Calculated properties

D03 triiron silicide by PET-OMat-S (machine-learned potential) -> B$_{0}$ 191 GPa
LiMnPO$_{4}$ (lithium manganese phosphate) (Pnma, No. 62), uniaxial strain ε = +3% along [001] by PET-OMat-S (machine-learned potential) (remark: not the ground state) -> volume per atom 11.3 A^3/atom [experiment: unstrained LiMnPO4 (Pnma): volume 10.81 Å³/atom (diffraction)]
Sn$_{3}$SiO$_{8}$ (Immm, No. 71), biaxial ε$_{∥}$ = +0.75%, (001) plane by rSCAN -> m$_{h}$* (harmonic average over directions) 1.437 m₀
Ta4Nb3C7 (R-3m), +3% biaxial strain in the (0001) plane by PET-MAD-S 1.6 (machine-learned potential) -> volume per atom 11.6 A^3/atom